Calculated properties

PBE run on In₂CdSe₂Te₂ [C2] finished: hole mass (harmonic mean over directions) = 0.193 m_e, shear modulus (Hill average) = 13.16 GPa, Young's modulus (Hill average) = 33.28 GPa, Poisson's ratio (Hill average) = 0.264, longitudinal speed of sound in a polycrystal = 2.774 km/s
SevenNet-l3i5 (machine-learned potential) run on NbCd [Pmma] finished: formation energy = 0.22 eV/atom
r²SCAN+D4 run on InAgTe₂ [R-3m] finished: volume = 26.8 Å³/atom [observed: InAgTe2 (I-42d): volume 33.02 Å³/atom (diffraction)]
PBE run on ordered Zr₀.₅Ti₀.₅O₂ [I-4m2], +3% uniaxial strain along [001] finished: lowest optical phonon at the zone centre (negative if imaginary) = -141.2 cm⁻¹
PBE run on Co3Cu4Al [P3m1] (remark: doubtful: it includes the strain energy of another functional's geometry) finished: formation energy = 0.09 eV/atom
PBE run on ordered GaSb₀.₇₅As₀.₂₅ [Cm] finished: calculated band gap = 0.00 eV [observed: GaSb0.75As0.25 (alloy, F-43m): band gap 0.68 eV (polycrystal, 300 K, optical)]
rev-vdW-DF2 run on GeF₂ [Fm-3m] finished: energy relative to the P212121 structure = 153.7 meV/atom
PBE run on wurtzite CdSe [P63mc], +3% uniaxial strain along [0001] finished: volume = 30.4 Å³/atom [observed: unstrained CdSe (P63mc): volume 28.05 Å³/atom (diffraction)]
PBEsol run on NiO [R-3m] finished: bulk modulus = 224 GPa [observed: bulk modulus 170.99 GPa (trigonal, single crystal, 296 K, isothermal, Hill average, ultrasonic pulse)]
r²SCAN run on ordered Sn₀.₅Ge₀.₅Se₂ [P-3m1] (remark: doubtful: it includes the strain energy of another functional's geometry) finished: formation energy = -0.27 eV/atom
rev-vdW-DF2 run on Mn₂PBr [P-6m2] finished: volume = 21.1 Å³/atom
r²SCAN run on NiCoSi₂ [Pmn2₁] (remark: doubtful: it includes the strain energy of another functional's geometry) finished: formation energy = -0.46 eV/atom
RPBE run on WTi [Pm-3m], -1.2% uniaxial strain along [111] finished: calculated band gap = 0.00 eV
HSE06@PBE run on ordered Ga₀.₄Al₀.₆P [C2], on the lattice of Ga2Al3As5 finished: calculated band gap = 2.47 eV
PBE run on NbLi₂SbO₆ [R3] (remark: doubtful) finished: hole mass (harmonic mean over directions) = 2.542 m_e
LDA run on La₃Cs₃Si₂Cl₄ [Cc] finished: calculated smallest direct gap = 0.583 eV